DFT results

compound; symmetry; theory; result; lab value
tetragonal PdMnP; P4/nmm, tetragonal; PBE; "magnetic anisotropy field μ₀H_K calculated with PBE 7.4 T; magnetic hardness parameter κ (PBE) 2.57; PBE-calculated bound on the magnetic energy product BH 62 kJ/m³; magnetization μ_0M (PBE) 0.56 T"; -
monoclinic ZnNiC2N2; C2/c, monoclinic; r2SCAN; formation enthalpy 0.18 eV/atom; -
hexagonal Ni6MgSi6; P6/mmm, hexagonal; r2SCAN; mean atomic volume 11.9 Å³ per atom; -
orthorhombic SnCl2F2; Cmce, orthorhombic; r2SCAN; "ρ 3.17 g/cm³; cohesive energy 3.44 eV/atom"; -
orthorhombic AuLu16Li15O32; Pmm2, orthorhombic; HSE06; net magnetic moment μ 0.00 μB per atom; -
cubic Zn6CoP4; P-43m, cubic; r2SCAN; mean atomic volume 16.5 Å³ per atom; -
tetragonal Pt4CaSi3; P4/mmm, tetragonal; r2SCAN; formation enthalpy -0.90 eV/atom; -
MgZrF6; P42/mcm; r2SCAN; "ρ 4.29 g/cm³; formation energy with respect to competing phases 32 meV per atom; cohesive energy 5.52 eV/atom"; -
tetragonal Al2TiCs2As4; P4_2/mcm, tetragonal; r²SCAN+rVV10; formation enthalpy -0.78 eV/atom; -
monoclinic RhNiF4; C2/m, monoclinic; r²SCAN+U; net magnetic moment μ 0.00 μB per atom; -
skippenite (Bi2TeSe2); -; HSE06+D3; "computed min. direct gap 1.04 eV; ρ 8.07 g/cm³"; "density = 7.94 g/cm³ (tetradymite structure, from X-ray cell); Bi2TeSe2 (alloy, R-3m): band gap = 0.25 eV (ARPES at 10-80 K)"
NH4Sn2I5; P31m; r2SCAN; "ρ 3.66 g/cm³; formation energy with respect to competing phases 82 meV per atom; cohesive energy 2.67 eV/atom"; -